Simulation summary

N12 run on high-pressure uranic oxide (100), 13.0-Å-thick slab (remark: doubtful: it includes the strain energy of another functional's geometry) finished: surface energy = 0.5 J/m2
PBEsol run on trigonal W2NbTa3C3 in P3m1 finished: mean density of states in a window of roughly ±0.4 eV centred on EF = 0.370 states/eV per atom
HSE06 run on monoclinic Al2GaIn3N6 in C2 finished: average volume per atom = 13 Å³/atom
PBEsol run on orthorhombic Hg2Zn6S6TeSe in Imm2 finished: effective mass of electrons = 0.10 m0
HSE06 run on scheelite-type lutetium(III) phosphate finished: heat of formation = -3.1 eV/atom [experiment: LuPO4 (I41/amd): formation enthalpy -1956 kJ/mol (powder, 298.15 K, oxide-melt solution calorimetry)]
PBEsol run on tetragonal Al2Co9Nb in P4/mmm finished: unit cell dimension a = 3.619 Å, unit-cell edge length c = 10.25 Å
r2SCAN run on cubic PdScMg2 in F-43m finished: mean density of states in a window of roughly ±0.2 eV centred on EF = 0.764 states/eV per atom, ⟨vF⟩ = 3.916 10⁵ m/s
PBEsol+SOC run on rock-salt CrN in Fm-3m, (001) surface, 6.1 Å film (remark: not the ground state) finished: mean density of states in a window of roughly ±0.2 eV centred on EF = 0.776 states/eV per atom, maximum local spin moment = 1.964 μ_B, max. abs. orbital moment on a single atom = 0.032 μ_B
r2SCAN run on tetragonal Ni3Pt2 (110) in I4/mmm, 5.7-Å-thick slab finished: mean NN distance = 2.441 Å, film thickness (nucleus to nucleus) = 3.849 Å, shortest interatomic contact = 2.348 Å
r2SCAN run on tetragonal Al2Rh2Ca (100) in P4/nmm, 4.3-Å-thick slab finished: mean NN distance = 2.490 Å, film thickness (nucleus to nucleus) = 3.387 Å, shortest interatomic contact = 2.416 Å
LDA run on cubic Cu4MnZr in F-43m finished: average volume per atom = 13 Å³/atom
r²SCAN+SOC run on hexagonal trithallium phosphate in P63, point defect As_P, 1 of 4 replaced (remark: doubtful: it includes the strain energy of another functional's geometry) finished: ΔE_sub = 3.9 eV
HISS run on Ta3WRu2 in Imma, (001) surface, 20.1 Å film finished: mean density of states in a window of roughly ±0.2 eV centred on EF = 0.328 states/eV per atom
HSE06 run on orthorhombic hafnium monoboride (001) in Cmcm, 9.6-Å-thick slab finished: calculated energy band gap = 0.0 eV [experiment: bulk HfB (cubic, Fm-3m): band gap 0 eV (a metal, no gap)]
N12 run on orthorhombic SnBaS3 (010) in Pnma, 7.9-Å-thick slab finished: ionisation energy = 5.3 eV
r2SCAN run on Cu2CdSiS4 in Pmn21, Te substituting for S (site 2 of 3), 1 in 16 finished: ΔE_sub = 1.4 eV
r²SCAN+rVV10 run on ScInAl2N4 in C2/m (remark: doubtful) finished: directionally averaged hole effective mass (harmonic mean) = 0.571 m0
HSE06 run on monoclinic AgYSrSe3 (100) in P21/m, 8.0-Å-thick slab finished: calculated smallest valence-to-conduction band gap at the same k-point = 2.203 eV
HSEsol run on LaYbSe2S in Cmc21 (remark: doubtful: it includes the strain energy of another functional's geometry) finished: mixing energy relative to LaYbS3 and LaYbSe3 in the Cmcm structure = 25.12 meV per atom
vdW-DF2 run on rhombohedral Al3InP2Sb2 (11-20) in R3m, 4.2-Å-thick slab finished: ionisation energy = 5.7 eV
HSE06 run on τ4-Al3FeSi2 in Pbcn, point defect Ge_Al (10-fold site), 1 of 12 replaced (remark: doubtful) finished: mean density of states in a window of roughly ±0.4 eV centred on EF = 0.205 states/eV per atom
MACE-MPA-0 (machine-learned potential) run on trigonal CdCa2O3 (10-10) in P-3m1, 5.9-Å-thick slab finished: surface energy = 1.3 J/m2
HSE06+SOC run on wurtzite gallium monophosphide finished: calculated largest spacing between adjacent energy levels near the Fermi level = 2.261 eV, calculated ε(lowest unoccupied) − ε(highest occupied) = 2.261 eV [experiment: GaP (wurtzite, P63mc): band gap 2.13 eV (nanostructure, 4 K)]
LDA run on tetragonal CuBa2Si2O7 in P-421m finished: net spin moment = 0.0 Bohr magnetons per atom
HSE06 run on monoclinic NbTaSnO6 in Cm, neutral point defect V_O (site 5 of 6), 27-site supercell, all Δμ = 0 relative to the elemental phases finished: defect formation energy = 5.7 eV
PBEsol+D3 run on trigonal Ca2SCl2 in P-3m1 (remark: doubtful) finished: directionally averaged hole effective mass (harmonic mean) = 0.896 m0
PET-MAD-S 1.6 (machine-learned potential) run on monoclinic ZrSc5Sb6 (010) in C2/m, 12.3-Å-thick slab finished: surface energy = 1.1 J/m2
rev-vdW-DF2 run on trigonal GaTiHfC in P-3m1, point defect Ge_C (next to 6 Ti), 1 of 8 replaced (remark: doubtful: it includes the strain energy of another functional's geometry) finished: ΔE_sub = 3.0 eV
r²SCAN+rVV10 run on triclinic V2NiF12 in P-1, two-dimensional structure, layer count 2 finished: maximum local spin moment = 1.754 μ_B
PBEsol run on monoclinic Zn3Hg2S4Se in Cm, point defect P_S (site 3 of 4), 1 of 20 replaced finished: ΔE_sub = 1.8 eV
r2SCAN run on trigonal InScN2 in P3m1, point defect Ca_Sc (site 2 of 2), 1 of 8 replaced finished: total magnetization of the cell = 1 μ_B, maximum local spin moment = 0.207 μ_B
rVV10 run on monoclinic VMoSeTe3 in C2/m, two-dimensional structure, 1L nanosheet finished: energy of cleavage = 0.5 J/m2